DFT-r2SCAN gives CaMgIn$_{3}$ [#119] an elastic tensor component C$_{11}$ of 76.4 GPa, an elastic tensor component C$_{12}$ of 26.8 GPa, an elastic tensor component C$_{13}$ of 22.4 GPa, an elastic tensor component C$_{33}$ of 102 GPa, an elastic tensor component C$_{44}$ of 25.7 GPa and an elastic tensor component C$_{66}$ of 18.2 GPa. r2SCAN+rVV10 shifted to the HSE06 gap predicts that Am(NO3)(SO4)·3H2O [P21/m] has a lowest photon energy with direct absorption coefficient α$_{dir}$ ≥ 1 μm⁻¹ of 3.52 eV, a calculated absorption onset energy minus bandgap of 0.00 eV, a lowest photon energy with direct absorption coefficient α$_{dir}$ ≥ 10 μm⁻¹ of 7.80 eV, an α at 589 nm (direct transitions only) of 0.00 per μm and a photovoltaic efficiency limit of a 0.5 μm film from direct optical transitions of 0.7 %. DFT-r2SCAN predicts that Ti$_{2}$CuGe$_{2}$ [#12] has a 400–700 nm absorption cross section per volume of a sphere in water in the small-particle limit of 14 μm²/μm³ and a 700–1350 nm absorption cross section per volume of a sphere in water in the small-particle limit of 5.2 μm²/μm³. DFT-r2SCAN predicts that Sr2Pd6ZnB [R-3m] (remark: metallic, and in good metals electrons carry most of the heat) has a B/G ratio of 2.63, a compressional wave velocity of 4.30 km/s, a shear wave velocity of 2.16 km/s, a Debye velocity of 2.43 km/s, a Debye characteristic temperature of 273 K and a minimum lattice contribution to the thermal conductivity of 0.69 W/m·K. DFT-r2SCAN predicts that Li3GaSiO5 [Pna21] has an electron effective mass for density of states calculations of 0.58 m0, an effective density of states in the conduction band at 300 K of 1.1e+19 per cm³, an energy separation to the next conduction band of 0.21 eV, an effective hole mass of 8.6 m0, a m*$_{DOS}$,h of 16 m0 and a N$_{V}$ (300 K) of 1.5e+21 per cm³. DFT-r2SCAN gives ScW$_{6}$Mo$_{5}$ [#71] a D(E$_{F}$) of 0.50 per eV per atom. r2SCAN+rVV10 predicts that Y$_{4}$NiTe$_{3}$ [#65] has a magnitude of the Ni spin magnetic moment with spin-orbit coupling of 0.23 μ_B. r2SCAN+rVV10 predicts that Pb2IrBr8 [P-1] has a CB effective mass m$_{n}$* within the layers of 2.0 m0, an electron effective mass for density of states calculations of 6.5 m0, an effective density of states in the conduction band at 300 K of 4.1e+20 per cm³, an energy difference from the first conduction band to the next with the same spin of 1.90 eV, an effective hole mass of 3.5 m0 and an in-plane effective mass of holes of 3.1 m0. DFT-r2SCAN predicts that Ga$_{4}$Bi [#74] has a Re(ε) at 633 nm of -45 and an ε″(633 nm) of 37. DFT-r2SCAN gives YSc2HfS6 [R3] an yttrium 4d occupation number per atom of 1.8, a scandium 3d occupation number per atom of 1.6, a hafnium 5d occupation number per atom of 2.6, a sulfur 3p occupation number per atom of 4.8 and a barycentre of the filled part of the S 3p band referenced to the Fermi energy of -4.34 eV. DFT-HSE06 predicts that EuSc2Se4 [Pnma] has a calculated E$_{g}$^dir of 1.48 eV. r2SCAN+rVV10 predicts that BiSb [#160] has a partial DOS of Bi 6s states at E$_{F}$ per eV and Bi atom of 0.004, a partial DOS of Bi 6p states at E$_{F}$ per eV and Bi atom of 0.009, a partial DOS of Sb 5s states at E$_{F}$ per eV and Sb atom of 0.002 and a partial DOS of Sb 5p states at E$_{F}$ per eV and Sb atom of 0.027. DFT-r2SCAN gives LiZnInCl6 [P-31c] an E_above_hull of 31 meV atom⁻¹, an energy of cohesion of 2.98 eV per atom and a theoretical density of 3.30 g/cm^3. DFT-r2SCAN gives MgHf$_{4}$S$_{8}$ [#12] a 400–700 nm absorption cross section per volume of a sphere in water in the small-particle limit of 3.6 μm²/μm³ and a 700–1350 nm absorption cross section per volume of a sphere in water in the small-particle limit of 16 μm²/μm³. DFT-r2SCAN gives TaNi$_{7}$As$_{2}$ [#139] an average atomic basin volume of tantalum from Bader analysis of 12.6 Å3, an average atomic basin volume of nickel from Bader analysis of 12.0 Å3 and an average atomic basin volume of arsenic from Bader analysis of 15.8 Å3. r2SCAN+U gives PbCu$_{3}$TeO$_{7}$ [#62] a cell volume per atom of 12.3 Å3/atom. Experiment gives PbCu3TeO7 (Pnma) a volume of 12.23 Å³/atom (diffraction).